According to r2SCAN, hexagonal AsNi2 in P-62m has a ρ of 8.70 g/cm^3, a cohesive energy E_c of 4.27 eV/atom and an electronic density of states at the Fermi level N(E_F) of 0.68 per eV per atom.
According to r2SCAN+rVV10, orthorhombic NbNdO4 in Cmc21 has an incompressibility of 137 GPa.
At the r2SCAN level, monoclinic CsGeH3 in P21/m shows a ρ of 3.17 g/cm^3, a ΔE vs. competing phases of -84 meV/atom and a cohesive energy E_c of 2.53 eV/atom.
According to r2SCAN+rVV10, Li3B2Cl9 in P21 has a ρ of 2.01 g/cm^3, a ΔE vs. competing phases of 25 meV/atom and a cohesive energy E_c of 3.65 eV/atom.
At the PBE+U level, beta-Mn2V2O7 in C2/m (remark: the magnetic order is undecided) shows a largest local moment of 4.20 Bohr magnetons, a net magnetization of 0.79 T and a FM stabilisation energy against the most favourable competing order of 0.0 meV per magnetic atom. As measured, Mn2V2O7 (alpha, triclinic, P-1) has an ordered moment of 5.19 μB (single crystal, for Mn, 4 K, single-crystal neutron diffraction refinement).
According to r2SCAN, trigonal BCuLi2N2 in P-3m1 has a calculated E_gap of 1.07 eV.
At the r2SCAN+U level, cubic Cl3MnRb in Pm-3m shows a ρ of 3.14 g/cm^3 and a ΔE vs. competing phases of -10 meV/atom. Experiment gives Cl3MnRb (hexagonal, hexagonal BaTiO3 type, P63/mmc) a density of 3.09 g/cm³ (pycnometry).
At the r2SCAN level, tetragonal AsK2Mn in P4/nmm shows a magnetization M of 0.00 μB per atom.
According to r2SCAN, PmPd6Zn in Fm-3m has a volume of 16.3 Å³ per atom.
At the r2SCAN level, TaWNi3Ir3 in Pm shows a volume of 13.4 Å³ per atom.
At the r2SCAN level, orthorhombic I2SeTeW2 in Imm2 shows a ρ of 8.77 g/cm^3, a ΔE vs. competing phases of 119 meV/atom and a cohesive energy E_c of 4.07 eV/atom.
At the r2SCAN+U level, Bi2FeAlO6 in R3 shows a ρ of 8.34 g/cm^3 and a ΔE vs. competing phases of 45 meV/atom.
According to r2SCAN, tetragonal Au2Be2Sr in I4/mmm has a volume of 19.1 Å³ per atom.
According to r2SCAN+U+rVV10, rhombohedral Cl6MnNb in R3 (remark: the magnetic order is undecided) has a largest local moment of 4.44 Bohr magnetons and a net magnetization of 0.23 T.
At the HSE06 level, K2Ba2OTe2 in I4/mmm shows a formation enthalpy of -1.77 eV/atom.
According to r2SCAN, hexagonal MnPdSi in P-62m has a ρ of 7.34 g/cm^3, a ΔE vs. competing phases of 1 meV/atom, a cohesive energy E_c of 4.53 eV/atom and an electronic density of states at the Fermi level N(E_F) of 0.22 per eV per atom.
According to HSE06, rhombohedral CaO7W2 in R-3m has a formation enthalpy of -2.41 eV/atom.
At the r2SCAN level, monoclinic CrF5Ti in C2/c shows a formation enthalpy of -3.23 eV/atom.
According to HSEsol, AgCuB2S4 in P2221 has a formation enthalpy of -0.41 eV/atom.
According to r2SCAN, trigonal Cs2N2Rh in P-3m1 has a formation enthalpy of -0.18 eV/atom.
At the r2SCAN level, hexagonal As4PTa4V in P63/mmc shows a magnetization M of 0.00 μB per atom.
At the r2SCAN, on the structure from HSE06 level, monoclinic Al2P4Sr3 in C2/c shows an optical relative permittivity at the r²SCAN level of 7.29.
According to PBE, trigonal Ba2O6Xe in P-3m1 has a formation enthalpy of -0.98 eV/atom.
According to r2SCAN+rVV10, rhombohedral CrLiTe3V in R-3 has a calculated E_g^dir of 0.28 eV.
At the r2SCAN+U+rVV10 level, tetragonal CaFe2O4Sr in I4/mmm shows a largest local moment of 3.36 Bohr magnetons, a net magnetization of 0.00 T and a FM stabilisation energy against the most favourable competing order of -141 meV per magnetic atom.
According to r2SCAN, monoclinic Hf6NP2 in C2/m has a volume of 17.0 Å³ per atom.
According to r2SCAN+U, NiCr2O4 in Imma (remark: the magnetic order is undecided) has a magnetization M of 0.00 μB per atom. When NiCr2O4 (spinel) is measured, the saturation moment per atom is 0.0471 μB (4.2 K, at 10 kOe).
At the r2SCAN+rVV10 level, NaOH in I4/mmm shows a calculated E_gap of 3.47 eV.
According to r2SCAN+rVV10, tetragonal Br6Na2Re in P42/mnm has a largest local moment of 1.96 Bohr magnetons, a net magnetization of 0.00 T and a FM stabilisation energy against the most favourable competing order of -9 meV per magnetic atom.
At the r2SCAN level, monoclinic CrHO5S in C2/c shows a largest local moment of 2.39 Bohr magnetons, a net magnetization of 0.00 T and a FM stabilisation energy against the most favourable competing order of -19 meV per magnetic atom.
According to r2SCAN, tetragonal Ca2In3 in P4/mbm has a calculated E_gap of 0.00 eV.
At the PBE level, tetragonal B5LiS2 in I422 shows an incompressibility of 115 GPa.